DFT results

Q: What does SevenNet-0 (machine-learned potential) give for trigonal Rb2ReF6 (space group P-3m1)?
A: The atomic volume is 18 Å³ per atom.

Q: What does MACE-MPA-0 (machine-learned potential) give for trigonal HfZrTaO6 (space group P3m1)?
A: The bulk modulus B0 is 266 GPa.

Task: estimate the EAM (force field) result for cubic cobalt (space group Fm-3m).
Answer: Voigt–Reuss–Hill shear modulus 59.92 GPa, E_VRH 161.4 GPa, C11 213.5 GPa, C12 157.4 GPa and C44 99.08 GPa
In experiments on it, the Young's modulus is 199.7 GPa (β (fcc), 298 K), the C11 is 225 GPa (298 K), the C12 is 160 GPa (298 K) and the C44 is 92 GPa (298 K). In experiments on Co (P63/mmc), the shear modulus is 80 GPa (298 K).

Q: What does PET-OMAD-S (machine-learned potential) give for hcp palladium (space group P63/mmc)?
A: The bulk modulus B0 is 196 GPa.
Experimentally, Pd (Fm-3m) has a bulk modulus of 180.8 GPa (300 K).

Q: What does DFT (PBE) give for Sr2TiRuO6 (space group P4/mbm) (+2% biaxial strain in the (001) plane, other dimensions held)?
A: The avg. NN distance rNN is 2.126 Å, the minimum distance from Ru to its nearest neighbors is 2.021 Å and the longest center-to-vertex distance in the Ru coordination polyhedron is 2.030 Å.

Task: estimate the DFT (PBEsol) result for tetragonal NbTiO4 (space group I-4m2).
Answer: near-Fermi-level density of states (DOS, window half-width ≈ 0.2 eV) 0.586 states/eV per atom, near-EF spin polarization 54.13 % and largest on-site spin moment 0.385 μ_B

Q: What does PET-MAD-S 1.6+D3(BJ) (machine-learned potential) give for O3-NaScO2 (space group R-3m) ([0001] axis strained uniaxially by -1.2%)?
A: The lowest Γ-point phonon frequency excluding acoustic modes (imaginary reported as negative) is 190.7 1/cm.

Task: estimate the r2SCAN meta-GGA result for a free-standing 2D crystal of copper(II) oxide.
Answer: near-Fermi-level density of states (DOS, window half-width ≈ 0.4 eV) 0.423 states/eV per atom

Q: What does MACE-MPA-0 (machine-learned potential) give for tetragonal strontium titanium oxide (space group P4mm)?
A: The atomic volume is 12 Å³ per atom.
Measurements on SrTiO3 (Pm-3m) find a volume of 11.85 Å³/atom (diffraction).

Task: estimate the DFT (PBE) result for trigonal TiAl2NbCo8 (space group P3m1).
Answer: magnetic moment 0.4 μB/atom

Task: estimate the RPBE result for Heusler Co2VSi (remark: without LO-TO splitting).
Answer: top zone-centre optical mode 300 1/cm

Q: What does PBE+D3(BJ) give for monoclinic hafnium tetrachloride (space group P2/c)?
A: The average electron effective mass is 2.72 m₀.